Simulation summary

Crystal, Symmetry, System, measured, Method, Theoretical band gap [eV]
36H-SiC, -, -, "SiC (6H, P63mc): band gap = 3.0 eV (UV-Vis-NIR transmission)", GFN1-xTB (tight binding), 2.20
Co6Fe3Al2In, "Immm, #71", -1.5% uniaxial strain along [100], -, HSE, 0.00
PbCd2ZnSe4, "Pm, #6", Pm order with 62% unlike pairs, -, HSE, 1.32
In2Ga2P3As, "Pm, #6", -, -, GGA-PBEsol, 0.24
Ti4RuAu, "P4/mmm, #123", +1.2% uniaxial strain along [001], -, r²SCAN, 0.00
Ba3C, Cmme, on the lattice of Ba3O, -, HSEsol+SOC, 0.00
Ti5Ir3, "Im-3m, #229", -, -, HSE12s, 0.00
AlBrI2, "P-1, #2", at 4 GPa, -, HSE06+D3, 3.44